DFT results

RuIrMn2Y2Ge4 (space group C222)
functional: r2SCAN+rVV10
remark: doubtful: it includes the strain energy of another functional's geometry
mixing enthalpy with respect to I-4m2 YMnRuGe2 and I-4m2 YMnIrGe2: -3.381 meV/atom

InSr2O3Cl (space group P4/nmm)
functional: WC
remark: doubtful: it includes the strain energy of another functional's geometry
ΔHf: -2.36 eV atom⁻¹

Sc4SrBaS4Se4 (space group C222), at 4 GPa
functional: DFT (PBEsol)
frequency of the lowest Γ-point optical mode (negative values denote imaginary frequencies): -62.19 cm^-1

Sc4CSe3 (space group Cmmm)
functional: r2SCAN meta-GGA
electrical resistivity at 300 K: 41.5 μΩ·cm

Mg2BaAs2 (space group I4/mmm)
functional: DFT (PBEsol)
mean atomic volume: 25.1 Å^3/atom

ordered Cd0.25Zn0.75O (space group Amm2)
functional: WC
remark: doubtful: the gap is so narrow that the bands may be inverted
hole conductivity effective mass (directional harmonic mean): 0.203 m0

Ti2Ni3 (space group C2/m)
functional: DFT (PBEsol)
remark: without LO-TO splitting
maximum zone-center phonon frequency (no LO-TO splitting): 299 cm^-1

SrSF6 (space group C2/m)
functional: HSE06 hybrid DFT
mean atomic volume: 17.6 Å^3/atom

AlBP2 (space group P-4m2), at the lattice parameters of AlBAs2
functional: HSE06 hybrid DFT
frequency of the lowest Γ-point optical mode (negative values denote imaginary frequencies): 135.1 cm^-1

Cu2ZnSnS4 (space group I-42m), +3% uniaxial strain along [100]
functional: DFT-LDA
mean atomic volume: 19.0 Å^3/atom
experiment: unstrained Cu2ZnSnS4 (I-4): volume = 20.02 Å³/atom (293 K, diffraction)

CuCoMn2Y2Ge4 (space group C222)
functional: MACE-MPA-0 (machine-learned potential)
mean atomic volume: 17.1 Å^3/atom

TiC (titanium(IV) carbide) (space group Immm), at the lattice parameters of TiB
functional: r2SCAN meta-GGA
density of states N(E) averaged over approximately EF ± 0.4 eV: 0.143 states/eV per atom

In3As2Sb (space group P3m1)
functional: DFT-LDA
calculated E_gap: 0.00 eV

Co2NbMg (space group P4/mmm), at the lattice parameters of MgNbPt2
functional: r2SCAN meta-GGA
average distance from each atom to its closest neighbor: 2.661 angstrom
average distance from the Co site to its 12 nearest neighbors: 2.825 angstrom

Ni4Mg2AsP3 (space group Amm2)
functional: r2SCAN+rVV10+SOC
density of states N(E) averaged over approximately EF ± 0.2 eV: 0.420 states/eV per atom

NaKGe2H6 (space group Pm)
functional: DFT (PBEsol)
static dielectric constant ε0: 11.1

SnCa6S8 (space group Fm-3m)
functional: r2SCAN meta-GGA
mean atomic volume: 24.3 Å^3/atom

Ir2CoGa (space group P4/mmm)
functional: DFT (PBEsol)
remark: not the ground state
density of states N(E) averaged over approximately EF ± 0.2 eV: 1.305 states/eV per atom
mean Fermi velocity ⟨vF⟩: 2.349 10⁵ m/s
degree of spin polarisation around EF: -38.51 %
elastic stiffness c11: 436.1 GPa
elastic stiffness c12: 107.0 GPa
elastic stiffness c13: 216.6 GPa

Ir (iridium) (space group I4/mmm)
functional: HISS
calculated E_gap: 0.00 eV
experiment: Ir (fcc, Fm-3m): band gap = 0 eV (a metal, no gap)

Li3HF2 (space group Immm)
functional: DFT (PBEsol)
θD from elastic constants: 796.0 K

BaSe3 (space group C2/m)
functional: DFT (PBEsol)
ΔHf: -1.02 eV atom⁻¹

NiSi2 (nickel disilicide) (space group Fm-3m), +3% strain along [110], no Poisson relaxation
functional: optB88-vdW
remark: without LO-TO splitting
maximum zone-center phonon frequency (no LO-TO splitting): 293 cm^-1

V4C3 (space group C2/m)
functional: PET-MAD-S 1.6 (machine-learned potential)
mean atomic volume: 9.8 Å^3/atom

MgGa2Se4 (magnesium gallium selenide) (space group R-3m)
functional: rev-vdW-DF2
mean atomic volume: 24.5 Å^3/atom

SnCdLi2Se4 (space group I-42m)
functional: r2SCAN meta-GGA
calculated E_gap: 1.69 eV
experiment: SnCdLi2Se4 (orthorhombic): band gap = 2.2 eV

ordered GaP0.25Sb0.75 (space group R3m)
functional: rMS-RPBEl
remark: doubtful: it includes the strain energy of another functional's geometry
ΔHf: -0.15 eV atom⁻¹

Sc3SeS (space group P2/m)
functional: DFT (PBEsol)
mean atomic volume: 20.0 Å^3/atom

SrPtO3 (space group Imma)
functional: HSE06 hybrid DFT
lattice parameter a: 5.491 angstrom
unit-cell parameter b: 7.863 angstrom
unit-cell edge length c: 5.700 angstrom
mass per unit volume: 8.927 g/cm3
average distance from each atom to its closest neighbor: 2.097 angstrom
shortest bond length from Pt to its first coordination sphere: 2.024 angstrom

ordered Mg0.25Zn0.75Se (space group P-43m)
functional: HSE06 hybrid DFT
calculated E_gap: 2.60 eV

CaLa2VO6 (space group R-3)
functional: LC-ωPBE
calculated E_gap: 8.66 eV

ZnMgNi3W (space group I4/mmm)
functional: MACE-MPA-0 (machine-learned potential)
arithmetic mean of the Voigt and Reuss shear moduli: 61.88 GPa
VRH Young's modulus: 160.7 GPa
highest Γ-point phonon frequency of the simulation cell: 284.4 cm^-1
mixing enthalpy with respect to P4/mmm WNi3Zn2 and P4/mmm WNi3Mg2: -12.95 meV/atom
Poisson's ratio from the Hill-averaged bulk and shear moduli: 0.299
longitudinal sound velocity vl (polycrystalline): 4.764 km s⁻¹

Ga2Hf8SiGe (space group P422)
functional: HSE06 hybrid DFT
calculated E_gap: 0.00 eV